Simulation summary

We ran HISS on the (100) surface of ZrTiAs in I4/mmm (7.5 Å film) and found that its vacuum work function is 3.72 eV.
We ran GGA-PBEsol on a thin film exposing the (100) face of AgTiZr (t ≈ 9 Å, outermost Ag atoms replaced with Cu) and found that its vacuum work function is 3.64 eV.
When a sheet of Mo2Se3Te in Pm (2 layers) is calculated with rVV10 (remark: doubtful), the vacuum work function is 5.30 eV.
We ran PBEsol+SOC on the (100) surface of UBN in Cmcm (7.1 Å film) and found that its vacuum work function is 3.39 eV.
We ran r2SCAN+SOC on HfYP2(11-20) in R-3m (slab thickness = 3.8 Å) and found that its vacuum work function is 3.31 eV.
When a freestanding sheet of WTe2 in Pmn2_1 (thickness of 2 layers) is calculated with mBEEF, the vacuum work function is 4.74 eV. In experiments on WTe2 (Pmn21), the work function is 4.9 eV ((001) face, laser ARPES).
When Cu4NiRh(110) in P4/mmm (slab thickness = 5.4 Å) is calculated with r²SCAN (remark: doubtful), the vacuum work function is 4.80 eV.
We ran r2SCAN+SOC on MoW3V3(100) in P-1 (slab thickness = 9.2 Å) and found that its vacuum work function is 4.16 eV.